Computed values

Be1 Cd3 S4 (I-42m)
functional: HSE06 hybrid DFT
theoretical least direct gap: 2.70 eV
theoretical band gap with spin-orbit coupling: 2.67 eV
density: 4.46 g/cm³
energy above competing phases: 38 meV/atom

y-yttrium pyrosilicate
functional: a fit to the RPA's screening (on r2SCAN's bands)
inverse range of the screening: 1.41 Å⁻¹

Al1 Ge1 Nd1 (I41md)
functional: r2SCAN meta-GGA
volume: 22.3 Å³/atom

As1 Mg1 P1 Si1 (I212121)
functional: HSE06, on the structure from r2SCANh, of the electrons alone, at long wavelengths
refractive index in HSE06: 2.819
birefringence in HSE06: 0.057

Ga2 Mg1 N4 Si1 (I-42m), bands: hse06, direction: fastest, kelvin: 300, field: 300, length: 50, height: 1.52
functional: ensemble Monte Carlo (on r2SCAN's valleys corrected by HSE06, with an input set by hand)
remark: with an input chosen by hand
mean velocity of electrons over their first 50 nm at 300 kV/cm: 2.52 10⁷ cm/s
electron mobility along the field by Monte Carlo: 900 cm²/(V s)

stannite CuZn2InS4
functional: phonons at Γ and the response to a field (r2SCAN)
static permittivity, as AMSET was given it: 9.6
polar phonon's effective energy: 38 meV

epsilon-vanadyl phosphate (Cc)
functional: r2SCAN meta-GGA
volume: 11.7 Å³/atom
experiment: VO(PO4) (Pnma): volume = 11.87 Å³/atom (diffraction)

NiAs-type MgS (P63/mmc)
functional: r2SCAN+rVV10
energy of formation: -1.67 eV/atom
experiment: MgS (Fm-3m): formation enthalpy = -347 kJ/mol (298 K)

As2 Cs2 Pd1 (Cmcm)
functional: r2SCAN+rVV10
volume: 33.1 Å³/atom

CdAl4Sb4S (I-4), temperature: 600, bands: hse06, carriers: holes, doping: 19
functional: strained cells' stresses (r2SCAN+rVV10)
longitudinal modulus, as AMSET was given it: 94 GPa

Ge1 Mg1 Na2 Te4 (I-42m)
functional: strained cells' levels (r2SCAN, without spin-orbit coupling)
holes' deformation potential: 1.5 eV

NbSe5 (C2/m)
functional: rev-vdW-DF2
density: 5.76 g/cm³
energy above competing phases: 94 meV/atom
states at Fermi level: 0.37 per eV per atom

bilayer strontium ruthenate (Sr3Ru2O7) (I4/mmm)
functional: r2SCAN meta-GGA
width of the clear window above the lowest plasmon: 1.10 eV
width of the hyperbolic range of photon energy: 0.39 eV
chroma C*: 18
lightness L*: 41
redness a*: -3
yellowness b*: -17

magnesium thiochromite (MgCr2S4) (Fd-3m)
functional: HSE06 hybrid DFT
free path beyond which half of the heat is carried at 300 K by the Boltzmann equation in HSE06: 142.2 nm
share of the heat-carrying phonons' scattering that is by four-phonon collisions at 300 K by the Boltzmann equation in HSE06: 4.4 %
share of the lattice thermal conductivity in HSE06 at 300 K that is left in grains of 50 nm: 31.8 %

N1 Zr3(11-22) surface (P6322)
functional: r2SCAN meta-GGA
work function: 3.13 eV

B19 MoRh
functional: r2SCAN meta-GGA
density: 11.40 g/cm³
energy above competing phases: 0 meV/atom
cohesive energy: 5.73 eV/atom
states at Fermi level: 0.74 per eV per atom

Bi2 Cl1 Sc1 Se4 (C2/m)
functional: strained cells' levels (r2SCAN, without spin-orbit coupling)
electrons' deformation potential: 2.2 eV

As2 S1 Te2 (R-3m)
functional: r2SCAN+rVV10
bulk modulus: 37 GPa

Li1 Ru2 Si1(210) surface (Fm-3m)
functional: r2SCAN meta-GGA
surface energy: 1.90 J/m2

cadmium orthogermanate (Cd2GeO4) (R-3)
functional: an independent-particle absorption spectrum (r2SCAN, shifted to HSE06's gap)
theoretical height of the onset of absorption above the band gap: 0.14 eV
birefringence at 589 nm: 0.029
refractive index at 589 nm: 1.84

Al1 Ge1 Ta1 (Fdd2)
functional: Ziman's formula (on r2SCAN's electron-phonon coupling, with PBEsol's spin-orbit correction)
rise of the phonon-limited resistivity with temperature at 300 K in r2SCAN, with any correction for spin-orbit coupling: 0.366 % per K

rutile manganese(II) fluoride (P42/mnm)
functional: r2SCAN+U
free path beyond which half of the heat is carried at 300 K by the Boltzmann equation in r2SCAN+U: 11.7 nm
share of the heat-carrying phonons' scattering that is by four-phonon collisions at 300 K by the Boltzmann equation in r2SCAN+U: 15.8 %

Cs2KMoF6 (Fm-3m)
functional: HSE06 hybrid DFT
birefringence at 193 nm on HSE06's bands: 0.000
refractive index at 193 nm on HSE06's bands: 1.64

trigonal BaSi2 (P-3m1), (11-20) surface
functional: r2SCAN meta-GGA
work function: 2.92 eV

Hf1 Mo1 N2 (P-6m2)
functional: HSE06 hybrid DFT
energy of formation: -0.90 eV/atom

Cs2 F1 N2 (C2/m)
functional: PBEsol, harmonic
lowest optical phonon at Γ (negative if imaginary) by PBEsol: 48 cm⁻¹
highest phonon at Γ without the LO shift by PBEsol: 1915 cm⁻¹
lowest phonon among the waves that double the cell (negative if imaginary) by PBEsol: 26 cm⁻¹
top of the phonon spectrum by PBEsol: 1915 cm⁻¹

Fe1 La1 Rh1 Si2 (P4/nmm)
functional: r2SCAN meta-GGA
net moment: 0.00 μB/atom

yttrium carbodiimide (Y2(CN2)3) (R-3c)
functional: HSE06 hybrid DFT
net moment: 0.00 μB/atom

Ba2 Br2 Cu1 S2(001) surface (I4/mmm)
functional: r2SCAN+rVV10
work function: 4.72 eV

fcc gold(110) surface
functional: r2SCAN meta-GGA
work function: 5.01 eV
experiment: work function = 5.16 eV (single crystal, (110) face, recommended from several methods)

Al4 As4 Cd1 Se1 (R3m), temperature: 600
functional: Boltzmann equation in r2SCAN+rVV10
mean lattice thermal conductivity at 600 K by the Boltzmann equation in r2SCAN: 6.62 W/(m K)
lattice thermal conductivity in its worst direction at 600 K by the Boltzmann equation in r2SCAN: 2.30 W/(m K)
ratio of the best direction's lattice thermal conductivity to the worst's at 600 K by the Boltzmann equation in r2SCAN: 3.82
mean width of the phonons, as a share of their frequency, at 600 K by the Boltzmann equation in r2SCAN: 1.60 %
share of the lattice thermal conductivity that is tunnelling between modes at 600 K by the Boltzmann equation in r2SCAN: 2.00 %

Lu2 Mn2 O7 (Fd-3m)
functional: r2SCAN+U
density: 8.04 g/cm³
energy above competing phases: -66 meV/atom